HSE06 hybrid DFT run on Ca₂RhZnO₆ (C2/m) finished: maximum site-projected spin moment = 1.596 μ_B
r2SCAN+D4 run on C₃H₁₂GaN (R3m) finished: reciprocal of the direction-averaged inverse hole effective mass = 2.097 m_e
DFT (PBEsol) run on Sc2PtGa (P4/mmm) finished: mean atomic volume = 17.7 Å3/atom
DFT (PBEsol) run on MgLa₄Ag₂Zn (R3̄m), -0.5% axial strain in the [0001] direction finished: mean atomic volume = 26.8 Å3/atom
rVV10 run on CSe₂ (P4₂/mnm) finished: mean atomic volume = 29.4 Å3/atom
r2SCAN meta-GGA run on TaTi₃P₂ (I4mm) finished: ΔHf = -1.02 eV atom⁻¹
optB86b-vdW run on Ta4IrCu3 (Pmmm), +2.25% uniaxial strain along [010] finished: N(E) within ~0.2 eV of EF = 0.742 states/eV per atom
DFT (PBEsol) run on Lu₂InSi₂ (Immm) finished: ΔHf = -0.63 eV atom⁻¹
WC run on Pb₃Si₁₃ (R3m), at 4 gigapascals finished: N(E) within ~0.4 eV of EF = 0.161 states/eV per atom
DFT (PBEsol) run on Sr₃BiO₆ (R3̄), -1% axial strain in the [0001] direction finished: calculated bandgap = 0.00 eV
r2SCAN meta-GGA run on SrO (P6₃/mmc) finished: mean atomic volume = 17.0 Å3/atom; vs lab value: SrO (Fm-3m): volume 17.19 Å³/atom (298 K, diffraction)
MACE-MPA-0 (machine-learned potential) run on cubic CsPbCl₃ (Pm3̄m) finished: polycrystalline longitudinal sound velocity = 2.979 km s⁻¹, S-wave velocity of the polycrystalline material = 1.591 km s⁻¹, elastic Debye temperature θD = 157.3 K; vs lab value: longitudinal speed of sound 2.594 km/s (cubic perovskite, 323 K, isotropic Hill average from single-crystal constants, pulse ultrasonic elastic constants), transverse speed of sound 1.166 km/s (cubic perovskite, 323 K, isotropic Hill average from single-crystal constants, pulse ultrasonic elastic constants), Debye temperature 119 K (cubic perovskite, single crystal, 323 K, from elastic constants, isotropic Hill average from single-crystal elastic constants, ultrasonic pulse)
TASK run on Ga₆AlN₂Sb₅ (Cm) finished: N(E) within ~0.4 eV of EF = 0.068 states/eV per atom
optB86b-vdW run on FeCr₂S₄ (Fd3̄m) (remark: not the ground state) finished: N(E) within ~0.4 eV of EF = 0.746 states/eV per atom, spin polarization P close to the Fermi level = -27.76 %, maximum site-projected spin moment = 2.983 μ_B; vs lab value: ordered moment 4.2 μB (for Fe, at 4.2 K, by neutron diffraction, on a powder)
PET-OMAD-S (machine-learned potential) run on ScGaV₂O₈ (P1̄) finished: lowest optical phonon frequency at Γ (imaginary shown as negative) = 92.52 cm-1
HSE06 hybrid DFT run on Cu₂MnSiS₃Se (Cm) finished: maximum site-projected spin moment = 4.481 μ_B
PET-OMAD-S (machine-learned potential) run on In₂Ga₅P₇ (R3m) finished: mean atomic volume = 21.6 Å3/atom
HSE06+D3(BJ) run on ScHSSe (Cmc2₁), +3% equibiaxial strain in (010), other strain components zero finished: calculated bandgap = 2.17 eV
PET-OMAD-S (machine-learned potential) run on Sn3Ge3SeS3Te2 (P1), P1 order with 50% unlike pairs finished: ΔHf = -0.28 eV atom⁻¹
HSE12s run on MnIrP (P6̄2m) finished: calculated bandgap = 0.00 eV
PET-OMAD-S (machine-learned potential) run on IrAl₈ (I4/mmm), biaxially strained by -1.5% in the (110) plane finished: E(ε) − E(0) = 3.960 meV per atom, mean biaxial stress (tension positive) = -2.810 GPa
r2SCAN meta-GGA run on Ti₃Sn (Pm3̄m), same cell size and shape as Sc₃Sn finished: bulk modulus = 27 GPa
DFT (PBEsol) run on In₃S (Imm2) finished: N(E) within ~0.2 eV of EF = 0.261 states/eV per atom, average Fermi velocity = 8.227 10⁵ m/s
DFT (PBEsol) run on InCr₄NiSe₈ (F4̄3m) (remark: doubtful) finished: stiffness matrix element C44 = 18.30 GPa, maximum site-projected spin moment = 2.838 μ_B, Poisson's ratio (Voigt–Reuss–Hill average) = 0.383, polycrystalline longitudinal sound velocity = 4.205 km s⁻¹, S-wave velocity of the polycrystalline material = 1.834 km s⁻¹, elastic Debye temperature θD = 226.4 K